DFT results

## defect chalcopyrite mercury gallium sulfide [I-4, #82]
HSE06 results
calculated lowest direct bandgap: 2.687 eV
experiment: smallest direct gap 2.84 eV

## CuGaSTe [I212121, #24]
r²SCAN+SOC results
calculated lowest direct bandgap: 0.592 eV

## beta-tin monotelluride, -1% (111) biaxial strain
LDA+SOC results
remark: doubtful: the gap is so narrow that the bands may be crossed or inverted
calculated lowest direct bandgap: 0.237 eV
experiment: unstrained SnTe (NaCl type, Fm-3m): band gap 0.18 eV (at L)

## hexagonal InGaO3 [P63/mmc]
HSE06 results
calculated lowest direct bandgap: 3.519 eV
experiment: InGaO3 (β-Ga2O3 type, C2/m): band gap 3.3 eV (approximate)

## BiSSb3Te5 [R3m, #160]
HSE06 results
calculated lowest direct bandgap: 0.603 eV
harmonic mean of the directional hole effective masses: 0.302 m_0

## IrNbPb [F-43m, #216], at the lattice parameters of NbIrSn
HSE06 results
calculated lowest direct bandgap: 1.976 eV

## cubic zinc monoselenide, +3% axial strain in the [001] direction
PBEsol results
calculated lowest direct bandgap: 1.148 eV
experiment: unstrained ZnSe (F-43m): band gap 2.69 eV (direct)

## BiNa2Te4Y [P2/m, #10], +2% (100) biaxial strain, out-of-plane dimension fixed
evGW@r²SCAN results
calculated lowest direct bandgap: 2.334 eV

## NbGaBr6 [R-3]
DD-RSH-CAM results
calculated lowest direct bandgap: 1.500 eV

## alpha-mercury(II) sulfide, -0.75% axial strain in the [0001] direction
LDA results
calculated lowest direct bandgap: 1.301 eV
experiment: unstrained HgS (red, P3121): band gap 2.07 eV

## AsGa4In2NP4 [P1, #1], +1% (100) biaxial strain, out-of-plane dimension fixed
PBEsol results
remark: doubtful: the gap is so narrow that the bands may be crossed or inverted
calculated lowest direct bandgap: 0.130 eV

## AlInN3Sc [P3m1, #156], at 4 gigapascals
DD-PBE0 results
calculated lowest direct bandgap: 3.164 eV

## As2Mg [I4122, #98]
SCAN results
calculated lowest direct bandgap: 1.141 eV

## Li2S2ScSe2Tl [P1, #1]
HSE06 results
calculated lowest direct bandgap: 2.873 eV

## MgS4Te2Zn5 [P3m1, #156]
HSE12s results
calculated lowest direct bandgap: 1.253 eV

## MgO5PbZr [P-1, #2]
PBEsol results
calculated lowest direct bandgap: 1.612 eV

## Pt2S3Se3Ti [P3m1, #156], at the lattice parameters of HfPt2S3Se3
HSE06+D3(BJ) results
calculated lowest direct bandgap: 0.494 eV

## Pb2O3 [P21/c], +3% uniaxial strain along [100], other dimensions held
HSE06 results
calculated lowest direct bandgap: 2.130 eV

## Cd2Cs2SSe2 [C2/m, #12], -2% (100) biaxial strain
r2SCAN results
calculated lowest direct bandgap: 1.854 eV

## Al2GaN3 [P3m1, #156], at 3 gigapascals
GLLB-SC results
calculated lowest direct bandgap: 4.956 eV
experiment: Al2GaN3 (alloy, P63mc): band gap 4.87 eV (film, optical transmittance and reflectance)

## O3SbSc [R3m, #160], at the lattice parameters of InSbO3
HSE06 results
calculated lowest direct bandgap: 4.872 eV

## Ge3S2Se3Sn2 [R3m, #160], uniaxially strained by -2.25% along [0001], zero transverse strain
BEEF-vdW results
calculated lowest direct bandgap: 0.367 eV

## AsBa4ITe2 [I4/mmm, #139]
WC results
calculated lowest direct bandgap: 0.829 eV

## rock-salt InN [Fm-3m]
HSE12+SOC results
calculated lowest direct bandgap: 2.379 eV
experiment: InN (P63mc): band gap 0.7 eV (approximate)

## indium sesquioxide [P63/mmc, #194], at 6 gigapascals
LC-ωPBE+SOC results
calculated lowest direct bandgap: 8.423 eV
experiment: In2O3 (Ia-3) at ambient pressure: band gap 2.61 eV

## Al3O8ScZn2 [R-3m, #166]
DSH results
calculated lowest direct bandgap: 7.046 eV

## As4Ge3 [P-43m, #215]
HSE06 results
calculated lowest direct bandgap: 0.762 eV

## CuGaO4Sn2 [C2/m, #12], +1% axial strain in the [001] direction
HSE12s results
calculated lowest direct bandgap: 2.467 eV
energy relative to the unstrained structure: 0.727 meV atom⁻¹
σ (uniaxial, tension positive): 1.626 GPa

## dimagnesium silicate [P-3m1, #164]
r²SCAN+D3(BJ)-ATM results
calculated lowest direct bandgap: 5.693 eV
experiment: Mg2SiO4 (forsterite, Pnma): band gap 8.8 eV (298 K, approximate value)

## AlGaN2 [R3m], +1.6% biaxial strain in the (0001) plane
r2SCAN results
calculated lowest direct bandgap: 2.941 eV

## HgMgSe4Zn2 [P-4m2, #115]
r²SCAN50 results
calculated lowest direct bandgap: 4.000 eV

## Be2CdS5Zn2 [R3m, #160], at the lattice parameters of Be2CdZn2Se5
PBEsol results
calculated lowest direct bandgap: 1.686 eV